Compound, Space group, System, expt., Functional, Remark, Result
RbGeSbBr6, No. 149, +2% uniaxial deformation along [0001], -, MS-B86bl, -, strain-induced change in total energy 0.243 meV per atom; uniaxial tensile stress (negative in compression) 0.098 GPa
SrIn5, No. 191, -, -, SOGGA11, -, ΔE_f -0.26 eV per atom
Cu2ZnSnS2TeSe, No. 8, -, -, r2SCAN meta-GGA, -, average volume per atom 22.7 Å³ per atom
CuSiAsSe, No. 160, -, -, r2SCAN meta-GGA, -, softest optical mode frequency at q = 0 (negative if unstable) 64.23 cm⁻¹
Zr3Si, No. 223, -, -, MS-B86bl, -, average volume per atom 20.1 Å³ per atom
zinc-blende BeS, F-43m, at 4.5 GPa, -, r2SCAN meta-GGA, -, static relative permittivity 6.8
NiCuZnAl, No. 216, -, -, HSE06 hybrid DFT, -, softest optical mode frequency at q = 0 (negative if unstable) 148.7 cm⁻¹
inverse Heusler Fe2CoSi, No. 216, -0.75% equibiaxial strain in (001), "unstrained Fe2CoSi (F-43m): saturation moment per atom 1.22 μB (polycrystal, 5 K, SQUID magnetometry at 5 T)", SCAN+rVV10, -, net magnetization 1.25 Bohr magnetons per atom
D022 TaNi3, -, -, -, SevenNet-l3i5 (machine-learned potential), -, ΔE_f -0.38 eV per atom
Ga2AlB2As5, No. 160, -, -, PET-OMat-S (machine-learned potential), -, G_H 47.77 GPa; Hill Young's modulus E_H 119.0 GPa; stiffness matrix element C11 138.4 GPa; stiffness matrix element C12 42.36 GPa; stiffness matrix element C13 40.93 GPa; stiffness matrix element C33 180.1 GPa
V2AlC, No. 166, -, "V2AlC (P63/mmc): bulk modulus 201 GPa (powder, synchrotron X-ray diffraction in diamond-anvil cell)", PET-OMAD-S (machine-learned potential), -, incompressibility 162 GPa
Mg3Zn2Se2Te3, R3m, -, -, r2SCAN meta-GGA, -, "softest optical mode frequency at q = 0 (negative if unstable) 28.94 cm⁻¹; relative permittivity ε_r (electronic contribution, averaged over directions) 5.695; static refractive index n(0) averaged over directions 2.386"
Mg2Sn3, No. 166, lattice fixed to that of Mg2In3, -, HSE06 hybrid DFT, -, theoretical electronic band gap 0.00 eV
cubic InN, -, pressurized to 2.5 GPa, InN (P63mc) at ambient pressure: volume 15.39 Å³/atom (diffraction), DFT (PBEsol), -, average volume per atom 15.2 Å³ per atom
Ag2CaSrCl6, R3, -, -, vdW-DF3-opt2, doubtful, hole effective mass m_h* harmonically averaged over directions 1.568 m_0
RbGeH2, No. 5, -, -, HSE06 hybrid DFT, -, softest optical mode frequency at q = 0 (negative if unstable) 49.28 cm⁻¹